Simulation summary

NaCuSe (P4/nmm), -2.4% uniaxial strain along [110] by DFT (PBEsol) => average volume per atom 18.2 Å³/atom; vs experiment: unstrained NaCuSe (P4/nmm): volume = 19.11 Å³/atom (diffraction)
In4TeSeS2 (Fmm2, No. 42) by DFT (PBEsol) => lattice constant a 6.744 Å, lattice constant b 11.35 Å, lattice constant c 11.20 Å, ρ 5.660 g/cm3, mean nearest-neighbor separation 2.768 Å
NiSi (Pmmn, No. 59), at 4 GPa by GFN1-xTB (tight binding) (remark: doubtful: it relaxed to a cell whose proportions differ from the given one's by over 8%; without LO-TO splitting) => maximum zone-center phonon frequency (no LO-TO splitting) 340 cm⁻¹; vs experiment: NiSi (Pnma): highest zone-centre phonon = 398 cm⁻¹ (film, Raman scattering at room temperature)
MnVO3F2 (P21/m) by PBE+U => calculated lowest unoccupied minus highest occupied band energy on the Brillouin-zone sampling grid (can exceed the band gap, 0 if smaller than 0.1 eV) 1.69 eV
InGaN2 (Pmc2_1, No. 26), +1.5% uniaxial strain along [010] by DFT (PBEsol) => lattice constant a 3.322 Å, lattice constant b 5.932 Å, lattice constant c 5.431 Å, ρ 6.597 g/cm3, mean nearest-neighbor separation 2.003 Å, minimum first-shell distance around N 1.946 Å
GaAl5P2Sb4 (Cm, No. 8), +4.5% uniaxial strain along [010] by DFT (PBEsol) (remark: doubtful: the gap is so narrow that the bands may be inverted) => electron band mass 0.28 m₀
HfZrNbN3 (Imm2, No. 44) by PET-OMat-S (machine-learned potential) => polycrystalline shear modulus in the Voigt-Reuss-Hill approximation 120.3 GPa, polycrystalline Young's modulus (Hill) 312.4 GPa, polycrystalline Poisson's ratio ν (Hill average) 0.298, polycrystalline longitudinal sound velocity 6.588 km s⁻¹, S-wave velocity of the polycrystalline material 3.533 km s⁻¹, θ_D^el 518.6 K
CdZn3O4 (Pm, No. 6) by DFT (PBEsol) => lattice constant a 5.370 Å, lattice constant b 3.300 Å, lattice constant c 5.802 Å, ρ 6.017 g/cm3, mean nearest-neighbor separation 1.991 Å, cell angle beta (conventional cell) 90.47 degrees
Ga3AlN4 (P3m1, No. 156), +2% uniaxial strain along [0001] by DFT (PBEsol) => strain energy 4.488 meV atom⁻¹, longitudinal stress in uniaxial tension (+) or compression (−) 6.643 GPa
CdZn2S3 (P3m1, No. 156), +2.4% biaxial strain in the (0001) plane, other dimensions held by GW (G₀W₀@PBEsol) => calculated E_g (direct) 2.069 eV
Ca2OS (P-4m2, No. 115) by rev-vdW-DF2 (remark: doubtful) => orientationally averaged effective hole mass (harmonic average) 0.771 m₀
Ni2Ge (P6_3/mmc, No. 194) by DFT-LDA => density of electronic states g(E) within roughly 0.2 eV on either side of the Fermi level 0.576 states/eV per atom
Ta2MoCo9 (R-3m, No. 166), +1.6% uniaxial strain along [0001], other dimensions held by EAM (force field) => strain energy 3.062 meV atom⁻¹, longitudinal stress in uniaxial tension (+) or compression (−) 4.920 GPa
CSi3O8 (C2/m, No. 12) by r2SCAN+D3(BJ) => orientationally averaged effective hole mass (harmonic average) 1.490 m₀
Zr3Ag3Zn2 (Pmm2, No. 25), on the lattice of Zr3Ag3Hg2 by DFT (PBEsol) => mean nearest-neighbor separation 2.903 Å, average distance from the Zn site to its 12 nearest neighbors 3.011 Å
TiO2 (Pnma, No. 62), +3% biaxial strain in the (001) plane, other dimensions held by GFN1-xTB (tight binding) (remark: doubtful: it relaxed to a cell whose proportions differ from the given one's by over 8%) => orientationally averaged effective hole mass (harmonic average) 1.387 m₀, strain energy 15.63 meV atom⁻¹, mean in-plane normal stress in the tension-positive convention 5.215 GPa; vs experiment: unstrained TiO2 (anatase, I41/amd): hole mass = 0.8 m_e (298 K)
GeSn4C5 (R3m) by optB88-vdW => average volume per atom 16.6 Å³/atom
WMo3Se3Te5 (Pm, No. 6), +3% biaxial strain in the (001) plane by r2SCAN+D3(BJ) => lattice constant a 6.272 Å, lattice constant b 3.518 Å, lattice constant c 13.30 Å, ρ 7.623 g/cm3, mean nearest-neighbor separation 2.670 Å, minimum first-shell distance around Mo 2.625 Å
NbTi3Se8 (P-4m2), at 1 GPa by r2SCAN meta-GGA => highest spin magnetic moment among all atomic sites 0.663 Bohr magnetons
ZrSnSe4, two-dimensional crystal, -0.5% uniaxial strain along a shortest lattice vector by DFT (PBEsol) => lattice constant a 3.693 Å, lattice constant b 6.686 Å, mean nearest-neighbor separation 2.680 Å, out-of-plane distance between the outermost atoms 3.202 Å, minimum first-shell distance around Zr 2.670 Å, longest Zr–X distance (X = first-shell neighbor) 2.712 Å
CoNi3Si8 (Cmmm, No. 65), +1% biaxial strain in the (001) plane by DFT (PBE) => density of electronic states g(E) within roughly 0.4 eV on either side of the Fermi level 0.201 states/eV per atom
4H-Ag (P63/mmc) by LAK => density of electronic states g(E) within roughly 0.2 eV on either side of the Fermi level 0.277 states/eV per atom, mean magnitude of the group velocity on the Fermi surface 14.22 10⁵ m/s
In3GaSe4 (P3m1, No. 156) by PBE+D3(BJ) (remark: without LO-TO splitting) => maximum zone-center phonon frequency (no LO-TO splitting) 257 cm⁻¹
L21 Co2NiGe by DFT (PBEsol) => net magnetic moment μ 0.59 μB/atom